First-principles data

1. CuBiO₂ in P4mm, No. 99, at p = 2 GPa: PBE volume 14.7 Å³ per atom
2. ordered Cd₀.₈₇₅Zn₀.₁₂₅Se in P3m1, No. 156, under +1.2% shear between [11-20] and [0001]: r2SCAN hole mass (harmonic mean over directions) 0.285 m_e, energy relative to the unstrained cell 0.182 meV/atom, shear stress 0.160 GPa
3. TaMnB₂ in Amm2, No. 38, ε_biax = +1.5% in the (010) plane, all other strains zero: vdW-DF-C09 density of states within about 0.2 eV of the Fermi level 0.543 states/eV per atom, mean Fermi velocity 2.988 10⁵ m/s, spin polarisation near the Fermi level 34.76 %, largest spin moment on one atom 1.744 μB
4. antifluorite beryllium carbide, +0.8% biaxial strain parallel to (110): PBEsol (remark: without LO-TO splitting) top optical phonon 704 cm⁻¹
5. ordered MoSe₁.₅Te₀.₅ in P3m1, No. 156: rev-vdW-DF2 computed band gap 0.66 eV [experiment: MoSe1.5Te0.5 (alloy, P63/mmc): optical gap 1.42 eV (1 layer, photoluminescence peak)]
6. KNbO3 in P4mm, -2.4% biaxial strain in the (001) plane: PBE+D3(BJ) (remark: doubtful: it relaxed to a cell whose proportions differ from the given one's by over 8%) static permittivity 63.7 [experiment: unstrained KNbO3 (perovskite, Amm2): static permittivity 700 (298 K)]
7. Pb₂CoHgO₄ in P4/mmm, No. 123: r2SCAN density of states within about 0.2 eV of the Fermi level 0.434 states/eV per atom, spin polarisation near the Fermi level -68.51 %, largest spin moment on one atom 1.487 μB
8. ordered CdSe₀.₅Te₀.₅ in P3m1, No. 156: PBEsol volume 31.2 Å³ per atom
9. VWC₂ in Pmm2, No. 25: MACE-MPA-0 (machine-learned potential) energy of formation -0.18 eV per atom
10. Ge4SSe3 in Pm: LDA (remark: doubtful: the k-points may have missed a band edge, or a crossing of bands) mean electron mass 0.23 electron masses
11. V₂S₂SeTe, nanosheet: PBE mean distance to the nearest neighbour 2.437 Å, height between the outermost atoms 3.311 Å, lattice constant a 3.317 Å, lattice constant b 5.750 Å, mean distance from the V site to its 6 nearest neighbours 2.487 Å
12. Na₃Ag₂F₅ in I4/mmm, No. 139: PBEsol density 4.738 g/cm³, mean distance to the nearest neighbour 2.294 Å, lattice constant a 3.339 Å, lattice constant c 23.87 Å, mean distance from the Ag site to its 6 nearest neighbours 2.443 Å
13. HfZr₂TiN₄ in Pmm2, No. 25, -1.5% biaxial strain parallel to (001): r2SCAN volume 11.1 Å³ per atom
14. Cd₂Zr₂P₃Cl₃ in C2/m, No. 12: PBE+D3(BJ) volume 22.4 Å³ per atom
15. rocksalt silicon carbide in Fm-3m, No. 225, ε_biax = +3% in the (001) plane, all other strains zero: WC density of states within about 0.2 eV of the Fermi level 0.183 states/eV per atom, mean Fermi velocity 5.265 10⁵ m/s
16. NbMoRu₂ in P4/mmm, No. 123: PET-OMAD-S (machine-learned potential) volume 14.9 Å³ per atom
17. gallium telluride, nanosheet: rSCAN ionization potential 5.54 eV
18. AlB₃N₄ in Pmm2, No. 25, at p = 6 GPa: rev-vdW-DF2 longest distance from B to its first shell of neighbours 1.493 Å, change in volume -10.02 %
19. Au₄VO₄ in I-42m, No. 121, uniaxial strain ∥ [001]: +1%: MACE-MPA-0 (machine-learned potential) energy relative to the unstrained cell 0.297 meV/atom, uniaxial stress, positive in tension 0.571 GPa
20. In4GaN5 in Imm2: PET-OMAD-S (machine-learned potential) elastic Debye temperature 393.6 K
21. In3Al3P2As4 in Cm, +0.8% biaxial strain in the (010) plane: PBEsol volume 24.8 Å³ per atom
22. AgCuIn₄ in I422, No. 97, -2% biaxial strain parallel to (110): SevenNet-l3i5 (machine-learned potential) energy relative to the unstrained cell 2.542 meV/atom, mean in-plane stress, positive in tension -0.975 GPa
23. ordered W₀.₂₅Mo₀.₇₅S₂ in Pmm2, No. 25: PBE+D3(BJ) (remark: without LO-TO splitting) top optical phonon 467 cm⁻¹
24. wurtzite GaN in P63mc, -1% uniaxial strain along [1-100]: Stillinger-Weber (force field) volume 11.4 Å³ per atom [experiment: unstrained GaN (P63mc): volume 11.52 Å³/atom (diffraction)]